First-principles data

r²SCAN+rVV10 run on ordered OsAsTe0.5Se0.5 [P21] finished: shear modulus = 104 GPa, Young's modulus = 255 GPa
r²SCAN+rVV10 run on Cs2I6Sn double perovskite finished: magnetic moment = 0.00 μB per atom
r2SCAN run on Li47O24Tc [Pm] finished: largest atomic moment = 1.91 μB, magnetisation = 0.00 T, lead of parallel spins over the best other order = -1 meV per magnetic atom
the study of adsorption in HSE06+D4 (starting from r²SCAN's structures) run on BaSc2Te4(100) surface [Pnma] finished: adsorption energy of CO by HSE06+D4 = -0.74 eV
r2SCAN run on In2Si5N8 [Pmn21] finished: volume = 12.2 Å³ per atom
r2SCAN run on KO5SeV [P21] finished: formation energy = -1.83 eV per atom
PBEsol run on HHg2Rh4Zn3 [I4/mmm] finished: formation energy = -0.19 eV per atom
r2SCAN run on Na4O5Sb2 [P-1] finished: bulk modulus = 41 GPa
r2SCAN run on Be5N4Ti [Pmmn] finished: formation energy = -1.20 eV per atom
r2SCAN run on Th4ZrAgIn2 [I4/mcm] finished: volume = 27.6 Å³ per atom
r²SCAN with independent particles and HSE06's gap, at long wavelengths run on BaSrZrNbO6 [R-3], gap: HSE06, wavelength: 589, thickness: 500 finished: long-wave refractive index by independent particles = 2.25, long-wave birefringence by independent particles = 0.495
r2SCAN run on RhAg3 [Cmmm], no spin finished: density = 10.92 g/cm³, cohesive energy = 3.34 eV/atom, states at Fermi level = 0.73 per eV per atom
r2SCAN run on rock-salt VC [Fm-3m], no spin finished: volume = 8.9 Å³ per atom; vs observed: VC (Fm-3m): volume 9.14 Å³/atom (diffraction)
RPBE run on L12 Mn3Sb(111) surface [Pm-3m] finished: adsorption energy of H by RPBE = -0.48 eV, adsorption energy of OH by RPBE = -0.54 eV, adsorption energy of H less that of OH by RPBE = 0.06 eV
r²SCAN+U run on As7Cu3LiO32SSr8 [P1] finished: formation energy = -2.20 eV per atom
r2SCAN run on TlSe-type InTe2Tl finished: shear modulus = 13 GPa, Young's modulus = 33 GPa